With DFT-PBE, we obtain for Dy3Mn7BC (P63/mmc, #194) a cell volume per atom of 14.2 Å³/atom.
With DFT-PBE, we obtain for Ti2CoSi (F-43m) (+2% biaxial strain in the (001) plane) a cell volume per atom of 13.9 Å³/atom.
With PBE+D3(BJ), we obtain for NaLiH2 (P4/mmm, #123) a cell volume per atom of 10.5 Å³/atom.
Calculations on CdGeAs4P2 (P-6m2, #187) (at 3 gigapascals) with DFT-PBEsol yield a cell volume per atom of 18.0 Å³/atom.
Calculations on Tl2SeBr6 (Fm-3m, #225) with DFT-r2SCAN yield a cell volume per atom of 31.6 Å³/atom.
With PET-OMAD-S+D3(BJ) (machine-learned potential), we obtain for Mg4H2O5 (P-3m1, #164) (uniaxially strained by +0.5% along [1-100]) a cell volume per atom of 8.3 Å³/atom.
Calculations on ZrSi5Ge6 (P3m1, #156) with DFT-PBE yield a cell volume per atom of 23.2 Å³/atom.
With MACE-MPA-0 (machine-learned potential), we obtain for dhcp silver a cell volume per atom of 18.0 Å³/atom. In experiments on Ag (P63/mmc), the volume is 18.04 Å³/atom (diffraction).
With DFT-PBE, we obtain for BaMo2As2 (I4/mmm, #139) a cell volume per atom of 22.4 Å³/atom.
With PET-MAD-S 1.6 (machine-learned potential), we obtain for NaSr2CBr (P4mm, #99) (uniaxially strained by -0.75% along [100]) a cell volume per atom of 29.4 Å³/atom.
With SevenNet-l3i5 (machine-learned potential), we obtain for LiPdGa2 (Fm-3m, #225) a cell volume per atom of 14.9 Å³/atom. Experiment gives LiPdGa2 (Fm-3m) a volume of 13.87 Å³/atom (diffraction).
With DFT-PBE, we obtain for MgZnF4 (P-421m, #113) (+2% (001) biaxial strain) a cell volume per atom of 12.1 Å³/atom.